We ran PBE+U on CsRbMnHgF6 (P4/nmm, #129) and found that its magnetic moment per atom is 0.5 Bohr magnetons per atom.

We ran r2SCAN+rVV10 on goethite (HFeO2) (Pnma, #62) (ferromagnetically ordered) and found that its magnetic moment per atom is 1.2 Bohr magnetons per atom.

When iron monosilicide (FeSi) (P63/mmc, #194) (atoms initially in the NiAs-type arrangement) is calculated with PBE, the magnetic moment per atom is 0.4 Bohr magnetons per atom. Measurements on FeSi (phase not stated) find a saturation moment per atom of 0.1 μB (5 K, disordered alloy, per Fe atom, magnetisation measurements).

When BFN (Ba2FeNbO6) (P4/mmm, #123) (under biaxial strain of +0.8% in the (110) plane) is calculated with AM05, the magnetic moment per atom is 0.4 Bohr magnetons per atom.

We ran PBEsol on MnFe2 (C2/m) (+1.2% uniaxial strain along [001]) and found that its magnetic moment per atom is 0.0 Bohr magnetons per atom.

When barium iron tantalate (Ba2FeTaO6) (P4/mmm, #123) is calculated with MS2 (remark: not the ground state), the magnetic moment per atom is 0.2 Bohr magnetons per atom.

When α-Sr2VO4 ((110) biaxial strain, ε∥ = +1.5%, ε⊥ = 0) is calculated with PBEsol, the magnetic moment per atom is 0.1 Bohr magnetons per atom.

We ran PBEsol on low-temperature 2H-barium manganite (-0.5% strain applied along the [0001] axis) and found that its magnetic moment per atom is 0.6 Bohr magnetons per atom.

We ran WC on FePb2TaO6 (Fm-3m, #225) (remark: not the ground state) and found that its magnetic moment per atom is 0.5 Bohr magnetons per atom.

When BiVSe4 (P-6m2, #187) is calculated with LAK, the magnetic moment per atom is 0.2 Bohr magnetons per atom.

We ran PBE on FeCo3PtNi3 (Pmm2, #25) and found that its magnetic moment per atom is 1.3 Bohr magnetons per atom.

We ran PW91 on Sc2Fe3Ga (P63/mmc) and found that its magnetic moment per atom is 0.7 Bohr magnetons per atom.

When Mn5B2Si (I4/mcm, #140) is calculated with PBE, the magnetic moment per atom is 1.0 Bohr magnetons per atom. Experimentally, it has a saturation moment per atom of 0.7664 μB (polycrystal, 5 K, SQUID magnetometry).

When Cu2CoSnTe4 (C2, #5) is calculated with TPSS, the magnetic moment per atom is 0.0 Bohr magnetons per atom.

We ran RPBE on Co3NiCu (R3m, #160) (+1.6% strain applied along the [0001] axis) and found that its magnetic moment per atom is 1.1 Bohr magnetons per atom.

We ran rVV10 on manganese dichloride (MnCl2) (C2/m, #12) ((001) biaxial strain, ε∥ = -3.6%, ε⊥ = 0) and found that its magnetic moment per atom is 0.0 Bohr magnetons per atom.

When cubic strontium nickel tungstate (Fm-3m, #225) is calculated with WC, the magnetic moment per atom is 0.2 Bohr magnetons per atom.

When Cr4CAsP (P-62m, #189) is calculated with PBE, the magnetic moment per atom is 0.0 Bohr magnetons per atom.

We ran LDA on CrMoC2 (R-3m) and found that its magnetic moment per atom is 0.4 Bohr magnetons per atom.

When Mn3Fe3Sn2 (P-6m2) (+3% biaxial strain in the (0001) plane) is calculated with LDA (remark: doubtful: the cell may not be fully relaxed), the magnetic moment per atom is 2.0 Bohr magnetons per atom.

When GdCr4Cu3O12 (Immm, #71) is calculated with PBE+U, the magnetic moment per atom is 0.3 Bohr magnetons per atom.

We ran PBE on CrNbN2 (R-3m, #166) (at a pressure of 15 GPa) and found that its magnetic moment per atom is 0.4 Bohr magnetons per atom.

When HfCoNiSi2 (I-4m2, #119) ((110) biaxial strain, ε∥ = +3.6%, ε⊥ = 0) is calculated with PBEsol, the magnetic moment per atom is 0.1 Bohr magnetons per atom.

We ran PBE on L21 FeCo2Si (under biaxial strain of +0.5% in the (001) plane) and found that its magnetic moment per atom is 1.4 Bohr magnetons per atom. Experimentally, unstrained FeCo2Si (L2_1 Heusler, Fm-3m) has a saturation moment per atom of 1.492 μB (5 K, SQUID magnetometry).